First-principles data

| compound | symmetry | system | method | result | lab value |
|---|---|---|---|---|---|
| In3AlAs4 | P3m1 | - | r2SCAN+rVV10 | calculated energy gap 0.6 eV | - |
| In3AsSb2 | I-4m2 | +1.5% biaxial strain in the (100) plane | PBEsol | strain energy 3.870 meV/atom; average of the two in-plane principal stresses (tension taken as positive) 1.287 GPa | - |
| Bi6TeSe5 | P3m1 | - | PET-OMAD-S+D3(BJ) (machine-learned potential) | lowest zone-center optical phonon frequency (negative if imaginary) 23.62 cm-1 | - |
| Cu3Se4Ta | #215 | - | PET-OMat-S (machine-learned potential) | lowest zone-center optical phonon frequency (negative if imaginary) 69.26 cm-1 | - |
| N4Ta3W | #10 | - | rSCAN | average DOS within approximately ±0.2 eV of the Fermi level 0.342 states/eV per atom | - |
| Cs2I6Sn double perovskite | - | - | PBEsol | ρ 4.937 g/cm^3; average distance from each atom to its closest neighbor 3.140 Å; lattice constant a 11.55 Å; average distance from the Sn site to its 6 nearest neighbors 2.870 Å | a = 11.628 Å (cubic, powder, 298 K, XRD Rietveld refinement) |
| I2La | #139 | - | r2SCAN+D3(BJ) | volume 36 Å³/atom | volume 35.81 Å³/atom (diffraction) |
| Ni3SSe2 | Cmcm | - | PBE | average DOS within approximately ±0.4 eV of the Fermi level 1.047 states/eV per atom | - |